DFT results

Formula; Symmetry; System; Theory; Remark; Calculated band gap [eV]; experiment
MnCo2Ge; Fm-3m; +1.6% uniaxial strain along [111], other dimensions held; DFT (r2SCAN); -; 0.00; unstrained MnCo2Ge (L21 Heusler, Fm-3m): band gap = 0 eV (metallic, no gap)
rhombohedral Al₃AsIn₄P₆; #160; -; PBEsol+D3(BJ); -; 1.01; -
orthorhombic CN₂NbTi₂; #44; -; r2SCAN+rVV10; -; 0.00; -
cubic Fe₂La; #227; -; HSEsol; -; 0.00; -
monoclinic AsBr₂Cd₃Cl; #6; lattice fixed to that of Cd₃SbBr₂Cl; sX-LDA; -; 1.28; -
Ti2Nb2VN5; P3m1; -; DFT (r2SCAN); -; 0.00; -
monoclinic Al₂NP; #8; uniaxial [100] strain of -3%, laterally clamped; hybrid DFT (HSE06); -; 0.97; -
Ta2TiCo9; P-3m1; -; hybrid DFT (HSE06); -; 0.00; -
trigonal Ca₂CdTe₃; #164; -; DFT (r2SCAN); -; 1.53; -
tetragonal Mo₃TaTi₂; #99; -; DFT (r2SCAN); -; 0.00; -
MgRuO4; Pnc2; -0.8% biaxial strain in the (001) plane; PBEsol+DMFT; -; 0.00; -
trigonal Mo₃N₄Ta; #164; -; HSE12s; -; 0.00; -
SrMg2InSn; I4mm; -; MS-B86bl; -; 0.00; -
rhombohedral Al₅N₂P₃; #160; lattice fixed to that of Al₅N₂As₃; GW (G0W0@HSE06); -; 1.04; -
orthorhombic BaF₆Pb₂; #71; external pressure of 2.5 GPa; AM05; -; 4.50; -
NbVO5; Pmn21; +0.8% biaxial strain in the (001) plane; r2SCAN+rVV10; -; 2.13; -
triclinic CuF₆Ge; #2; -; DFT (LDA); -; 0.65; -
tetragonal F₂Sr₂Te₂Zn; #115; -; evGW@r2SCAN; -; 3.63; -
rhombohedral AlCa₂O₆Ta; #148; -; hybrid DFT (HSE06); -; 5.82; -
trigonal ordered In₀.₅Al₀.₅P; #156; +3% biaxial (0001) strain at constant perpendicular cell length; DD-RSH-CAM; -; 2.04; In0.5Al0.5P (alloy, F-43m): smallest direct gap = 2.61 eV (film, 6e+17 carriers per cm³, p-type cladding layer in laser structure, photoreflectance)
monoclinic Ag₂GeSeTe; #11; -; DFT-PBEsol; -; 0.00; -
tetragonal ordered Mg₀.₅Zn₀.₅SnAs₂; #82; -; DFT (r2SCAN); -; 0.60; -
trigonal GePb₂SSe₅; #156; lattice fixed to that of Sn₂GeSSe₅; r2SCAN+rVV10; -; 0.00; -
hexagonal boron nitride; -; shear strain of +3.6% between the [112̄0] and [0001] directions; GW (G0W0@r2SCAN); doubtful: the step to a band edge, which was taken from another method's bands, may not hold here; 6.03; unstrained BN (hexagonal, P63/mmc): band gap = 6.0 eV (direct)
orthorhombic CMo₃NZr; #44; -; rev-vdW-DF2; -; 0.00; -
cubic magnesium hexafluorogermanate; #225; lattice fixed to that of MgTiF₆; hybrid DFT (HSE06); -; 7.91; -
InNbO4; P2/c; -; hybrid DFT (HSE06); -; 4.82; -
trigonal GaGeSbSe; #156; -; PBEsol+D3(BJ); doubtful: it relaxed to a cell whose proportions differ from the given one's by over 8%; 0.09; -
tetragonal O₈PbZr₃; #121; -; mBJ; -; 3.21; -
ZrSeTe; C2/m; -; optB88-vdW; -; 0.00; -
NbW3TiC5; P3m1; -; DFT (r2SCAN); -; 0.00; -
tetragonal F₅GaIn₂; #107; -1% axial strain in the [110] direction; TASK; -; 4.27; -